Calculated properties

| Formula | Space group | Case | experimental value | Functional | Remark | Result |
|---|---|---|---|---|---|---|
| CsZn4P2As | P4/mmm, #123 | - | - | r2SCAN | - | theoretical density 4.989 g/cm3; nearest-neighbor distance averaged over all atoms 2.598 Å; unit-cell edge length a 4.096 Å; c lattice constant 10.54 Å; mean Zn-site bond distance (CN = 4) 2.518 Å |
| ZrS2 | R-3m | -0.5% biaxial strain in the (0001) plane | - | GW (G0W0 from r2SCAN) | - | theoretical minimum direct band gap 2.595 eV |
| hexagonal diamond Si | P63/mmc | +1% uniaxial strain along [0001] | unstrained Si (4-layer polytype, P63/mmc): band gap = 1.2 eV (optical transmission) | rSCAN | - | theoretical band-gap energy 0.61 eV |
| ZrTa2W3 | P2/m | - | - | r2SCAN | - | mean Zr-site bond distance (CN = 8) 2.846 Å |
| Ru$_{2}$Al$_{3}$ | I4/mmm, #139 | +1% uniaxial strain along [100] | - | r2SCAN | without LO-TO splitting | highest Γ-point phonon frequency 418 1/cm |
| Ti$_{3}$Ta$_{3}$C$_{2}$N$_{4}$ | P3m1, #156 | on the lattice of Ti3V3C2N4 | - | r2SCAN | - | density of states within about 0.4 eV of the Fermi energy 0.314 states/eV per atom |
| CIN | R3m, #160 | at 3 GPa | CIN (R3m) at ambient pressure: highest zone-centre phonon = 2172 cm⁻¹ (78 K, Raman) | vdW-DF2 | without LO-TO splitting | highest Γ-point phonon frequency 2176 1/cm |
| TiNbMoZn | P4mm, #99 | - | - | rev-vdW-DF2 | - | density of states within about 0.2 eV of the Fermi energy 0.846 states/eV per atom; mean Fermi velocity ⟨v$_{F}$⟩ 2.820 10⁵ m/s |